Computed values

Experiment gives unstrained Au3Cu (Pm-3m) a volume of 15.76 Å³/atom (diffraction). Calculations on Au3Cu (#221) (-4.5% strain applied along the [111] axis) with r2SCAN+D3(BJ) yield an average volume per atom of 16.0 Å³/atom.

Calculations on LaRu2Si2N (#139) (+1.5% strain applied along the [110] axis) with PBEsol yield an average volume per atom of 15.9 Å³/atom.

Experiment gives unstrained SnPS3 (P21/c) a volume of 22.66 Å³/atom (diffraction). Calculations on SnPS3 (#148) (-1% strain applied along the [11-20] axis) with r2SCAN+rVV10 yield an average volume per atom of 24.1 Å³/atom.

With r2SCAN, we obtain for Li4Co (#87) an average volume per atom of 16.0 Å³/atom.

Calculations on Ba4Te3S (#221) with PBEsol yield an average volume per atom of 39.6 Å³/atom.

With PET-OMat-S (machine-learned potential), we obtain for Rb2Mg2SbBi (#99) an average volume per atom of 36.0 Å³/atom.

With SevenNet-l3i5 (machine-learned potential), we obtain for GdAuF6 (#148) (remark: doubtful: it relaxed to a cell whose proportions differ from the given one's by over 8%) an average volume per atom of 16.5 Å³/atom.

In experiments on TiIr3 (Pm-3m) at ambient pressure, the volume is 14.21 Å³/atom (diffraction). With HSE06, we obtain for L12 TiIr3 (Pm-3m) (at 20 GPa) an average volume per atom of 13.4 Å³/atom.

Calculations on TiRuAl2 (#216) with SCAN+rVV10 yield an average volume per atom of 14.2 Å³/atom.

With PET-MAD-S 1.6+D3(BJ) (machine-learned potential), we obtain for KCuH2 (#12) (+3% strain applied along the [001] axis) an average volume per atom of 15.5 Å³/atom.

Calculations on Mg2NiAu (#225) with vdW-DF-C09 yield an average volume per atom of 15.5 Å³/atom.

Experimentally, Ag2SO4 (Fddd) has a volume of 13.40 Å³/atom (diffraction). Calculations on thenardite-type Ag2SO4 with PBEsol yield an average volume per atom of 13.6 Å³/atom.